Crystal	Space group	Case	Method	Remark	Top optical phonon [cm⁻¹]	measured
Rb4CdP2	R-3m	-	SevenNet-0 (machine-learned potential)	without LO-TO splitting	330	-
B20 PtAl	P2₁3	+3.6% uniaxial strain along [111]	MEAM (force field)	without LO-TO splitting	446	-
Cd4HgSeTe4	I-4	-2.4% uniaxial strain along [110]	r2SCAN	without LO-TO splitting	173	-
Zr₂Mo₃Ir	R-3m	+4.5% shear strain between [11-20] and [1-100]	HSE06	without LO-TO splitting	300	-
ScNi₂Ge₂	I4/mmm	on the lattice of ScNi2Si2	PBEsol	without LO-TO splitting	338	-
Sr₂Sc₃InO₈	Cm	+2.25% biaxial strain in the (100) plane	HSE06	without LO-TO splitting	633	-
SnCd₃SeTe₃	R3m	-	PBEsol	without LO-TO splitting	175	-
Sb4Se3	Pnma	at 1.5 GPa	r2SCAN+D3(BJ)	without LO-TO splitting	221	-
Au₂CdSiTe₄	I-42m	-	PET-OMAD-S (machine-learned potential)	without LO-TO splitting	327	-
Li₂CrO₂	P-3m1	-	MACE-MPA-0 (machine-learned potential)	not the ground state; without LO-TO splitting	693	-
HfTi2Os3Al6	Imm2	-	PBEsol	without LO-TO splitting	401	-
ordered In₀.₅Al₀.₅BN₂	Pmm2	-	PBEsol	without LO-TO splitting	898	-
Mg₅ZnS₃Se₃	R3	-	MACE-MPA-0 (machine-learned potential)	without LO-TO splitting	310	-
MgAl2O4 spinel	Fd-3m	-	PBEsol	without LO-TO splitting	742	highest zone-centre phonon = 782 cm⁻¹ (cubic spinel, single crystal, Raman spectroscopy)
Nb₂Pd	I4/mcm	-1.6% biaxial strain in the (001) plane	PBEsol	without LO-TO splitting	296	-
MgHf₂Au₃	P4/mmm	at 5 GPa	PET-OMat-S (machine-learned potential)	without LO-TO splitting	252	-
PdAg₃	I4/mmm	-	EAM (force field)	without LO-TO splitting	186	-
Mo₃S₃Se₂Te	Cm	+0.75% biaxial strain in the (001) plane	r2SCAN+D3(BJ)	without LO-TO splitting	424	-
Al₅N₂As₂Sb	R3m	-	r2SCAN	without LO-TO splitting	726	-
ordered In₀.₂₅Ga₀.₂₅Al₀.₅P₀.₅Sb₀.₅	P2	+2.4% biaxial strain in the (001) plane, other dimensions held	PET-OMat-S (machine-learned potential)	without LO-TO splitting	342	-
SrAuGe₃	I4mm	-	optB88-vdW	without LO-TO splitting	195	-
TaRh2Zn	P4/mmm	-	vdW-DF2	without LO-TO splitting	165	-
ordered KLiSe₀.₅Te₀.₅	P4mm	-2.4% uniaxial strain along [110]	r2SCAN+D3(BJ)	without LO-TO splitting	366	-
NiAgIn₄	P4/mmm	-	HSE06	without LO-TO splitting	182	-
Ag₂CuAsTe₄	I-4	-1% biaxial strain in the (110) plane	PET-OMAD-S (machine-learned potential)	without LO-TO splitting	198	-
HfSn₃Zr₄P₂	Fmmm	-	PBEsol	without LO-TO splitting	510	-
ordered AlP₀.₂₅As₀.₇₅	R3m	-	PBEsol	without LO-TO splitting	431	-
CuZn5	R32	-	SevenNet-l3i5 (machine-learned potential)	doubtful: it relaxed to a cell whose proportions differ from the given one's by over 8%; without LO-TO splitting	174	-
Fe₂Co₃Ni	C2/m	-	PET-OMat-S (machine-learned potential)	without LO-TO splitting	274	-
KInRuH6	P312	-	PBEsol	without LO-TO splitting	1972	-
Y₃AlAs₄	R3m	-	r2SCAN	without LO-TO splitting	346	-
BaSrS2O8	R-3	at 15 GPa	PET-MAD-S 1.6+D3(BJ) (machine-learned potential)	without LO-TO splitting	1190	-